Simulation summary

When NaLi2YP2 (P-3m1) (on the lattice of NaLi2AcP2) is calculated with DFT-HSE06, the calculated smallest direct gap is 2.047 eV. We ran DFT-PBEsol on Ag2BaS4Si (I222) and found that its electron effective mass is 0.26 electron masses. We ran HSE12 on Mn2Ge (P63/mmc) and found that its density of states within about 0.2 eV of the Fermi level is 0.473 states/eV per atom, its spin polarisation near the Fermi level is -41.21 % and its largest spin moment on one atom is 4.451 μB. We ran vdW-DF2 on CuSTeY (R-3m) and found that its lowest optical phonon at the zone centre (negative if imaginary) is 12.89 cm⁻¹. We ran rMS-RPBEl on In2AsSb (P4/nmm) and found that its formation energy is 0.01 eV per atom. When CrRh2Sn (I4/mmm) is calculated with DFT (LDA), the density of states within about 0.4 eV of the Fermi level is 0.691 states/eV per atom and the largest spin moment on one atom is 2.625 μB. When H6Mg2Sr (P4/mmm) (P = 12 GPa) is calculated with N12, the lowest optical phonon at the zone centre (negative if imaginary) is 194.4 cm⁻¹, the mean electronic relative permittivity is 3.801, the long-wavelength refractive index (mean over directions) is 1.950 and the birefringence (extraordinary less ordinary index) is -0.147. We ran DFT-r2SCAN on 33R-CSi (R3m) and found that its volume is 10.3 Å³ per atom. In the lab, CSi (P3m1) shows a volume of 10.34 Å³/atom (diffraction). When CoKSe2 (R-3m) is calculated with DFT-HSE06, the lattice constant a is 3.663 Å, the lattice constant c is 21.90 Å, the density is 5.011 g/cm³, the mean distance to the nearest neighbour is 2.634 Å and the mean distance from K to its 6 nearest neighbours is 3.233 Å. When CaO6SiTe (P-6c2) (under uniaxial strain of +4.5% in the [0001] direction, other dimensions fixed) is calculated with DFT-PBEsol, the lowest optical phonon at the zone centre (negative if imaginary) is 51.85 cm⁻¹, the mean electronic relative permittivity is 3.440, the long-wavelength refractive index (mean over directions) is 1.855 and the birefringence (extraordinary less ordinary index) is -0.173. We ran PET-OMat-S (machine-learned potential) on AgScTe2 (P-421m) and found that its volume is 26.9 Å³ per atom. We ran DFT-r2SCAN on C2Nb2W (R3m) and found that its resistivity from phonons at 300 K (in the basal plane) is 28.83 μΩ cm, its resistivity from phonons at 300 K (along c) is 19.57 μΩ cm, its electron-phonon coupling constant λ is 0.824 and its electrons' mean free path at 300 K is 3.572 nm. When CrTa10V (C2/m) is calculated with PET-OMat-S (machine-learned potential), the lowest optical phonon at the zone centre (negative if imaginary) is 76.02 cm⁻¹. When Ga3LaSc2 (P4/mmm) (ε_biax = +1.6% in the (001) plane) is calculated with DFT-PBEsol (remark: without LO-TO splitting), the highest zone-center phonon is 226 cm⁻¹. We ran DFT-HSE06 on AgPdSn (Imm2) and found that its calculated band gap is 0.00 eV. We ran DFT-HSE06 on CsPd2Rb3Te4 (C2) (remark: doubtful: it includes the strain energy of another functional's geometry) and found that its energy of mixing from Cs2PdTe2 and Rb2PdTe2 in the Immm structure is 2.731 meV/atom. When Nb3Ru (P4/mmm) is calculated with DFT-r2SCAN, the resistivity from phonons at 300 K (in the basal plane) is 8.004 μΩ cm, the resistivity from phonons at 300 K (along c) is 10.11 μΩ cm, the electron-phonon coupling constant λ is 0.304 and the electrons' mean free path at 300 K is 13.10 nm. We ran MACE-MPA-0 (machine-learned potential) on Ti2VSi2 (P4/mbm) (remark: without LO-TO splitting) and found that its highest zone-center phonon is 420 cm⁻¹. We ran DFT-HSE06 on LaYCu2 (Amm2) (on the lattice of LaYPd2) and found that its density of states within about 0.2 eV of the Fermi level is 0.684 states/eV per atom and its mean Fermi velocity is 3.377 10⁵ m/s. We ran PBEsol+SOC on LaMgSn (I4/mmm) and found that its density of states within about 0.2 eV of the Fermi level is 0.537 states/eV per atom. We ran DFT-HSE06 on chalcopyrite As2MgSi (applied [001]–[100] shear of +3.6%) and found that its calculated band gap is 1.74 eV. Measurements on unstrained As2MgSi (I-42d) find a band gap of 1.83 eV. When Ge3Si7 (Imm2) (+1% uniaxial strain along [010], other dimensions held) is calculated with DFT-PBEsol (remark: without LO-TO splitting), the highest zone-center phonon is 489 cm⁻¹. Experiment gives Ge3Si7 (alloy, Fd-3m) a highest zone-centre phonon of 499 cm⁻¹ (film, Raman). When Cu2SnTe3 (Imm2) (+1.6% biaxial strain in the (001) plane, other dimensions held) is calculated with DFT-HSE06, the energy relative to the unstrained cell is 4.707 meV/atom and the mean in-plane stress, positive in tension is 1.565 GPa. We ran DFT-PBEsol on CsLiS (P4/nmm) and found that its formation energy is -1.25 eV per atom. When I2Lu2Pb (R-3m) (-2.25% biaxial strain in (0001), no Poisson relaxation) is calculated with HSE06+D3(BJ) (remark: doubtful: the gap is so narrow that the bands may be crossed or inverted), the calculated band gap is 0.05 eV. When Hg3Se2Te (C2) is calculated with M11-L (remark: doubtful), the hole mass (harmonic mean over directions) is 1.482 m_e. When Li2Se2Sr (P-3m1) is calculated with DFT-r2SCAN, the electron effective mass is 0.62 electron masses. We ran DFT (LDA) on AsCd2N3Si2 (C2) (remark: doubtful: the gap is so narrow that the bands may be inverted) and found that its hole mass (harmonic mean over directions) is 0.701 m_e. We ran PET-MAD-S 1.6 (machine-learned potential) on AlB3P2Sb2 (Cmm2) (P = 12 GPa) and found that its volume is 15.3 Å³ per atom. We ran DFT-r2SCAN on BeS3Se2Zn4 (R3m) and found that its hole mass (harmonic mean over directions) is 0.431 m_e. We ran DFT-HSE06 on Cs2Na2HgSb2 (R-3m) (remark: without LO-TO splitting) and found that its highest zone-center phonon is 193 cm⁻¹. When Rb2PoCl6 (Fm-3m) is calculated with r²SCAN+SOC, the volume is 31.4 Å³ per atom.